crystal	space group	case	measured	theory	remark	result
Pb2CGe	P3m1	-	-	PBE	-	calculated density 8.057 g cm⁻³; ⟨dNN⟩ 2.447 angstrom; a-axis length 4.099 angstrom; unit-cell parameter c 7.068 angstrom; mean first-shell distance at the Pb site 2.420 angstrom
1T-tantalum(IV) selenide	-	ε_biax = -2% in the (0001) plane	unstrained TaSe2 (P63/mmc): volume = 21.75 Å³/atom (diffraction)	optB88-vdW	-	volume 22.1 Å3/atom
Ge1 Pb1 Sn2	I2₁2₁2₁	-	-	revPBE	-	volume 36.6 Å3/atom
LiNbO3-type magnesium metasilicate	-	ε_biax = +2.4% in the (0001) plane	-	RPBE	-	me* 0.42 m_e
Al1 Ga1 In1 Sb3	P3m1	-	-	PET-MAD-S 1.6 (machine-learned potential)	-	bulk elastic modulus 47 GPa
Ag6 O5 Pb1	I4mm	constrained to the Na₆PbO₅ lattice	-	PBE	doubtful	DOS near EF (about ±0.4 eV) 0.207 states/eV per atom
SrPbHf2O6	P4/mmm	-	-	LDA	-	calculated density 9.312 g cm⁻³; ⟨dNN⟩ 2.190 angstrom; a-axis length 4.054 angstrom; unit-cell parameter c 8.113 angstrom; ⟨dNN⟩ (Pb site, 12-fold coordination) 2.892 angstrom
Cu2CdSnO4	I4mm	-	-	MS2	-	DOS near EF (about ±0.2 eV) 0.378 states/eV per atom
Cr3 Ga1 In1 Mn1	P4mm	-	-	r2SCAN	-	ΔEf 0.30 eV per atom
Sn4C3Ge	P3m1	-	-	LDA	-	ΔEf 0.77 eV per atom
Ag1 La3	P6₃/mmc	-	-	PET-OMat-S (machine-learned potential)	-	ΔEf -0.02 eV per atom
Eu2CaO3	C2/c	-	-	PBE+U	-	a-axis length 6.215 angstrom; unit cell dimension b 10.76 angstrom; unit-cell parameter c 6.191 angstrom; angle β between the conventional lattice vectors a and c 109.3 °
VReSe4	P-6m2	on the lattice of MoReSe4	-	rev-vdW-DF2	-	DOS near EF (about ±0.2 eV) 0.786 states/eV per atom; spin polarization P close to the Fermi level -3.12 %; maximum local spin moment 0.661 Bohr magnetons
Bi2 Mn1 Te4	-	2D sheet, biaxial strain ε∥ = +1.6%	-	PBEsol	-	maximum local spin moment 4.069 Bohr magnetons; total energy per atom referenced to zero strain 2.966 meV/atom; average in-plane stress (tensile positive) 1.461 N/m
ZnTe	P6422	+0.75% biaxial strain in the (0001) plane	unstrained ZnTe (F-43m): volume = 28.08 Å³/atom (diffraction)	LDA	-	volume 24.9 Å3/atom
Ti3Nb3Al2C4	P3m1	-	-	PBEsol	-	DOS near EF (about ±0.4 eV) 0.333 states/eV per atom
ScInGaN3	Imm2	+1.2% biaxial strain in the (001) plane	-	PET-OMat-S (machine-learned potential)	-	total energy per atom referenced to zero strain 1.959 meV/atom; average in-plane normal stress (+ tensile, − compressive) 1.828 GPa
Hf3 O8 Sn1	P4̄m2	-	-	PBE	-	computed VBM–CBM gap 2.47 eV
ilmenite-type lithium metaniobate	R3̄	-	a = 5.212, c = 14.356 Å (diffraction); LiNbO3 (trigonal 3m, R3c): density = 4.64 g/cm³ (single crystal)	PBEsol	-	a-axis length 5.193 angstrom; unit-cell parameter c 14.16 angstrom; calculated density 4.456 g cm⁻³; ⟨dNN⟩ 1.936 angstrom
ordered LiTa₀.₅Nb₀.₅O₃	C2	ε_biax = -1% in the (100) plane	-	r2SCAN	-	total energy per atom referenced to zero strain 1.307 meV/atom; average in-plane normal stress (+ tensile, − compressive) -1.485 GPa
B3 N4 Sc1	Pmm2	-	-	rev-vdW-DF2	-	ΔEf -0.59 eV per atom
N2 Ta1 V1	P6̄	under an applied pressure of 6 GPa	-	PBE	-	ΔV/V -2.007 %
As1 Co1 Ni1 P1	Pmm2	under an applied pressure of 16 GPa	-	LDA	-	DOS near EF (about ±0.2 eV) 0.547 states/eV per atom
ordered BiBr₀.₅I₀.₅Cl₂	-	2D sheet, biaxial strain ε∥ = +1.5%	-	HSE06@PBE	-	computed VBM–CBM gap 3.83 eV